First-principles data

[PBEsol+D3] (100) Al2BP2As surface (No. 119), 7.3 Å film (remark: doubtful: it includes the strain energy of another functional's geometry): surface formation energy = 1.01 J m⁻²
[WC] (0001) intermetallic Ti2Pd2Sn surface (No. 166), 9.5 Å film: theoretical band gap E_g = 0.00 eV
[r2SCAN] cubic perovskite BaNbO3 (Pm-3m), Y substituting for Ba, 1 in 8 (remark: doubtful): substitution energy = 1.68 eV
[PBEsol] zirconium niobium iron phosphide (ZrNb3Fe4P4) (No. 6): formation energy = -1.08 eV/atom
[SevenNet-l3i5 (machine-learned potential)] titanium cobalt sulfide (Ti6CoS2) (No. 157), neutral Ti vacancy (11-fold site), 27-atom cell, from the pure elements: defect formation enthalpy ΔH_f = 1.22 eV
[r2SCAN] intermetallic PdGa5 (No. 140): a-axis lattice constant = 6.426 Å, unit-cell edge length c = 9.921 Å [expt.: a = 6.435, c = 9.987 Å (powder XRD)]
[PBEsol] intermetallic HfZr3Au2 (No. 99): cell volume per atom = 20.3 Å³ per atom
[PBEsol+D3] Ag2CdGeSeTe3 (Cm), (010) surface, 8.8 Å film: electron affinity = 4.37 eV
[r2SCAN+rVV10] rubidium copper titanium telluride (Rb2Cu2TiTe4) (No. 21), Sb atom occupying a Te lattice site, 1 in 16: total magnetic moment per cell = 1 Bohr magnetons, largest local spin magnetic moment μ_spin = 0.219 Bohr magnetons
[r2SCAN] MoAl12 (Im-3), Ti substituting for Al, 8.33% Ti: a-axis lattice constant = 7.554 Å, average distance from the dopant site to its 11 nearest neighbors = 2.815 Å, atomic volume change ΔΩ/Ω_0 = 0.690 %
[r2SCAN] ScBa2AsO6 (No. 225), Sn atom occupying an As lattice site, 1 in 4: a-axis lattice constant = 8.094 Å, average distance from the dopant site to its 6 nearest neighbors = 2.044 Å, atomic volume change ΔΩ/Ω_0 = 3.369 %
[r2SCAN+rVV10] hafnium nickel germanide (Hf3NiGe2) (No. 62), (100) slab, 10.6 Å film: surface formation energy = 2.17 J m⁻²
[r2SCAN] intermetallic Pt2NiZn (No. 123), Ag atom occupying a Ni lattice site, 1 in 8: D(E) averaged from about 0.4 eV below to about 0.4 eV above E_F = 0.624 states/eV per atom, spin polarization near the Fermi level = -42.04 %, total magnetic moment per cell = 8.934 Bohr magnetons, largest local spin magnetic moment μ_spin = 0.960 Bohr magnetons
[SCAN+rVV10] Mg2BrI3 (No. 6), neutral I vacancy (site 1 of 3), 24-atom cell, from the pure elements (remark: doubtful: it includes the strain energy of another functional's geometry): defect formation enthalpy ΔH_f = 3.69 eV
[PBEsol] indium gallium arsenide (In6GaAs7) (No. 8), Te atom occupying an As lattice site (site 3 of 7), 1 in 21 (remark: doubtful): substitution energy = 0.14 eV
[PBEsol] (010) intermetallic PdNi3 surface (No. 12), 5.2 Å film: D(E) averaged from about 0.2 eV below to about 0.2 eV above E_F = 1.885 states/eV per atom, spin polarization near the Fermi level = -84.98 %, largest local spin magnetic moment μ_spin = 0.861 Bohr magnetons
[mBEEF] MgIn2SeSTe2 (P1): m_e* = 0.23 m_0
[HISS] barium scandium phosphide (BaScP) (No. 129): D(E) averaged from about 0.4 eV below to about 0.4 eV above E_F = 0.482 states/eV per atom
[HISS] intermetallic PtAu (No. 129), neutral Au vacancy, 36-atom cell: D(E) averaged from about 0.4 eV below to about 0.4 eV above E_F = 0.488 states/eV per atom
[PBEsol] (110) intermetallic IrNiCu2 surface (No. 99), 3.7 Å film: total magnetic moment per atom = 0.37 Bohr magnetons per atom
[r2SCAN+rVV10] intermetallic VCo7 (No. 225) (remark: doubtful): D(E) averaged from about 0.4 eV below to about 0.4 eV above E_F = 0.825 states/eV per atom, spin polarization near the Fermi level = -68.14 %, largest local spin magnetic moment μ_spin = 2.045 Bohr magnetons
[PBEsol] niobium gallium germanide (Nb4GaGe) (No. 124): elastic modulus C33 = 268.7 GPa, elastic modulus C44 = 122.7 GPa, VRH Poisson's ratio = 0.276, longitudinal wave velocity of the polycrystalline aggregate = 6.115 km s⁻¹, transverse sound velocity v_t of the polycrystalline aggregate = 3.399 km s⁻¹, elastic Debye temperature θ_D = 441.2 K
[PBEsol] Cd4HgSeTe4 (Cm), (010) surface, 9.1 Å film: theoretical band gap E_g = 1.23 eV
[r2SCAN+D3(BJ)] WMoS2Se2 (Pmc21): m_h* (harmonic average over directions) = 0.820 m_0